According to r2SCAN+rVV10, LiTiNS (Pmmn) has a crystallographic density D_x of 3.08 g/cm^3, an energy relative to competing phases of 56 meV atom⁻¹ and a cohesion energy of 5.20 eV per atom. According to r2SCAN+U, the iron chromium oxide Fe3CrO6 (Cm) has a magnetization allowing for noncollinear spins of 0.16 T and an energy of the FM state above the lowest magnetic order (collinear or noncollinear) of 199 meV per magnetic atom. At the r2SCAN level, BaS (P63/mmc) shows a formation energy from the elements of -2.32 eV per atom. Experimentally, BaS (NaCl type, Fm-3m) has a formation enthalpy of -443.5 kJ/mol, or -2.298 eV/atom (298 K). At the PBE level, intermetallic Ti2OsPt (I4/mmm) shows a formation energy from the elements of -0.69 eV per atom. According to r2SCAN, BeSiN2 (beryllium silicon nitride) (R3m) has a volume per atom of 8.4 A^3/atom. In the lab, BeSiN2 (Pna21) shows a volume of 8.36 Å³/atom (diffraction). According to r2SCAN, La2O2Se (P-3m1) has a magnetic moment of 0.00 μB/atom. At the PBE level, intermetallic ScPdPtGa (F-43m) shows a magnetic moment of 0.00 μB/atom. At the r2SCAN level, TiCoAs (P-62m) shows a maximum local magnetic moment of 0.88 μ_B, a net magnetization of 0.00 T, a magnitude of the spin polarization at the Fermi level of 0.0 % and an energetic preference for ferromagnetism over the lowest-lying alternative ordering of -11 meV per magnetic atom. At the HSE06+D3, of the electrons alone, at long wavelengths level, CdAsO2Cl (P1) shows an optical index n of 1.868 and a birefringence of 0.144. According to r2SCAN+U, MnCrGeO6 (P4_2nm) has a crystallographic density D_x of 5.44 g/cm^3 and an energy relative to competing phases of 21 meV atom⁻¹. At the PBE level, the cesium thallium molybdenum fluoride Cs2TlMoF6 (Fm-3m) shows a maximum local magnetic moment of 1.69 μ_B, a net magnetization of 0.16 T and an energetic preference for ferromagnetism over the lowest-lying alternative ordering of 0.0 meV per magnetic atom. At the r2SCAN level, the uranium zirconium tantalum nitride UZrTa2N4 (P-3m1) shows a maximum local magnetic moment of 1.62 μ_B, a net magnetization of 0.25 T, a magnitude of the spin polarization at the Fermi level of 16 % and an energetic preference for ferromagnetism over the lowest-lying alternative ordering of 7 meV per magnetic atom.